Computed values

Calculations on Li2PtSc (P4/mmm, tetragonal) (under 10 GPa) with r²SCAN yield a cell parameter a of 3.652 Å, a lattice constant c of 4.464 Å, a density of 7.081 g/cm3, an avg. NN distance rNN of 2.583 Å and an average of the 12 shortest interatomic distances from the Li site of 2.783 Å.

Calculations on BiSbTe3 (P21/m, monoclinic) with HSE06 yield a cell parameter a of 7.556 Å, a b-axis length of 4.311 Å, a lattice constant c of 11.46 Å, a density of 6.480 g/cm3, an avg. NN distance rNN of 2.985 Å and a lattice parameter β (conventional cell) of 101.6 °.

Calculations on AuCdCsSe2 (Cmme, orthorhombic) ((001)-plane biaxial strain: -1.5%) with r²SCAN yield a cell parameter a of 6.677 Å, a b-axis length of 14.19 Å, a lattice constant c of 6.542 Å, a density of 6.430 g/cm3, an avg. NN distance rNN of 2.752 Å and a shortest Cd–neighbor distance in the first coordination shell of 2.698 Å.

With r²SCAN, we obtain for In2Ir (C2/m, monoclinic) ((001)-plane biaxial strain: +4.5%) a cell parameter a of 10.03 Å, a b-axis length of 4.002 Å, a lattice constant c of 7.342 Å, a density of 11.15 g/cm3, an avg. NN distance rNN of 2.726 Å and a shortest In–neighbor distance in the first coordination shell of 2.747 Å.

When Al2As4Sr3 (monoclinic, C2/c) at ambient pressure is measured, the density is 4.259 g/cm³ (200 K, from X-ray cell). With r²SCAN, we obtain for Al2As4Sr3 (C2/c, monoclinic) (under 1 GPa) a cell parameter a of 13.47 Å, a b-axis length of 10.42 Å, a lattice constant c of 6.793 Å, a density of 4.296 g/cm3, an avg. NN distance rNN of 2.665 Å and a shortest Sr–neighbor distance in the first coordination shell of 3.054 Å.

In the lab, MnB (Pnma) shows a = 5.563, b = 2.977, c = 4.147 Å (300 K, diffraction, on the paper's own axes). In the lab, unstrained MnB (Pnma) shows a density of 6.2 g/cm³ (288 K). Calculations on FeB-type manganese monoboride (Pnma, orthorhombic) ((100)-plane biaxial strain: -2%) with r²SCAN yield a cell parameter a of 5.574 Å, a b-axis length of 2.898 Å, a lattice constant c of 4.025 Å, a density of 6.718 g/cm3, an avg. NN distance rNN of 1.957 Å and a shortest Mn–neighbor distance in the first coordination shell of 2.139 Å.

With r²SCAN, we obtain for InRu2Y3 (P4/mmm, tetragonal) ((110)-plane biaxial strain: -1%) a cell parameter a of 3.464 Å, a lattice constant c of 10.85 Å, a density of 7.447 g/cm3, an avg. NN distance rNN of 2.960 Å, a shortest Y–neighbor distance in the first coordination shell of 2.887 Å and a longest Y–neighbour distance in the first coordination sphere of 3.464 Å.

Experiment gives unstrained ZnSe (wurtzite, P63mc) a = 4.01, c = 6.54 Å and a density of 5.26 g/cm³ (300 K). With r²SCAN, we obtain for wurtzite ZnSe (P63mc) (+1% uniaxial strain along [11-20]) a cell parameter a of 3.997 Å, a lattice constant c of 6.560 Å, a density of 5.245 g/cm3, an avg. NN distance rNN of 2.453 Å, a shortest Zn–neighbor distance in the first coordination shell of 2.453 Å and a longest Zn–neighbour distance in the first coordination sphere of 2.459 Å.

Calculations on SiV5 (Cmmm, orthorhombic) with r²SCAN yield a cell parameter a of 4.074 Å, a b-axis length of 12.28 Å, a lattice constant c of 3.123 Å, a density of 6.012 g/cm3, an avg. NN distance rNN of 2.536 Å and a shortest V–neighbor distance in the first coordination shell of 2.504 Å.

Calculations on SnTiGe2Te2 (P4mm) (-1.2% uniaxial strain along [001]) with PBEsol yield a cell parameter a of 3.849 Å, a lattice constant c of 8.813 Å, a density of 7.212 g/cm3, an avg. NN distance rNN of 2.849 Å, a shortest Sn–neighbor distance in the first coordination shell of 2.999 Å and a longest Sn–neighbour distance in the first coordination sphere of 3.108 Å.

Calculations on CaSn2 (P21/m, monoclinic) with r²SCAN yield a cell parameter a of 4.667 Å, a b-axis length of 4.394 Å, a lattice constant c of 8.440 Å, a density of 5.534 g/cm3, an avg. NN distance rNN of 3.156 Å and a mean Sn–neighbor distance (12 nearest neighbors) of 3.444 Å.

With PBEsol, we obtain for diantimony triselenide (P21/m, monoclinic) (remark: doubtful) a cell parameter a of 6.833 Å.

Calculations on Sr3Zn2P4 (C2/m) with r²SCAN yield a cell parameter a of 15.80 Å, a b-axis length of 4.205 Å, a lattice constant c of 6.746 Å, a density of 4.165 g/cm3, an avg. NN distance rNN of 2.631 Å and a lattice parameter β (conventional cell) of 112.9 °.

Calculations on Fe5W3 (P4/mmm, tetragonal) (under 4.5 GPa) with r²SCAN yield a cell parameter a of 2.974 Å, a lattice constant c of 11.63 Å, a density of 13.41 g/cm3, an avg. NN distance rNN of 2.532 Å, a shortest W–neighbor distance in the first coordination shell of 2.574 Å and a longest W–neighbour distance in the first coordination sphere of 3.029 Å.

As measured, CH2ClF (P21) has a = 6.768, b = 4.148, c = 5.021 Å (30 K, neutron powder diffraction, on the paper's own axes). With HSE06+D3, we obtain for Freon 31 (P21, monoclinic) a cell parameter a of 5.061 Å, a density of 1.631 g/cm3, an avg. NN distance rNN of 1.278 Å, a lattice parameter β (conventional cell) of 107.6 °, a shortest C–neighbor distance in the first coordination shell of 1.085 Å and a longest C–neighbour distance in the first coordination sphere of 1.086 Å.

With r²SCAN, we obtain for LuO3Y (Pnma, orthorhombic) a cell parameter a of 5.854 Å, a b-axis length of 8.254 Å, a lattice constant c of 5.576 Å, a density of 7.689 g/cm3, an avg. NN distance rNN of 2.193 Å and a shortest Y–neighbor distance in the first coordination shell of 2.228 Å.

With r²SCAN, we obtain for NbPd3 (P63/mmc, hexagonal) a cell parameter a of 5.509 Å, a lattice constant c of 4.656 Å, a density of 11.18 g/cm3 and an avg. NN distance rNN of 2.738 Å.

With r²SCAN, we obtain for ordered Sn0.2Ge0.8 (R3m, rhombohedral) a cell parameter a of 4.148 Å, a lattice constant c of 50.83 Å, a density of 5.384 g/cm3, an avg. NN distance rNN of 2.505 Å, a shortest Ge–neighbor distance in the first coordination shell of 2.454 Å and a longest Ge–neighbour distance in the first coordination sphere of 2.654 Å.

Calculations on CaScSb (P4/nmm) with r²SCAN yield a cell parameter a of 4.455 Å, a lattice constant c of 8.217 Å, a density of 4.211 g/cm3 and an avg. NN distance rNN of 3.115 Å.

Calculations on BiSbSe2Te (P21/m, monoclinic) (under 3 GPa) with r²SCAN+D3(BJ) yield a cell parameter a of 7.124 Å, a b-axis length of 4.112 Å, a lattice constant c of 9.806 Å, a density of 7.340 g/cm3 and an avg. NN distance rNN of 2.814 Å.

With r²SCAN, we obtain for Fe7Ga (I4/mmm, tetragonal) ((110)-plane biaxial strain: +1.5%) a cell parameter a of 4.054 Å, a lattice constant c of 11.69 Å, a density of 7.972 g/cm3, an avg. NN distance rNN of 2.485 Å, a shortest Fe–neighbor distance in the first coordination shell of 2.473 Å and a longest Fe–neighbour distance in the first coordination sphere of 2.994 Å.

With r²SCAN, we obtain for MnRuTa2 (Fm-3m, cubic) a cell parameter a of 6.207 Å, a density of 14.39 g/cm3 and an avg. NN distance rNN of 2.688 Å.

Calculations on Co2Si3V (P-4m2, tetragonal) with r²SCAN yield a cell parameter a of 3.755 Å, a lattice constant c of 5.477 Å, a density of 5.441 g/cm3, an avg. NN distance rNN of 2.319 Å and a mean Co–neighbor distance (8 nearest neighbors) of 2.324 Å.

Calculations on Co3IrZr2 (R-3m, rhombohedral) with r²SCAN yield a cell parameter a of 4.888 Å, a lattice constant c of 12.38 Å, a density of 10.72 g/cm3 and an avg. NN distance rNN of 2.596 Å.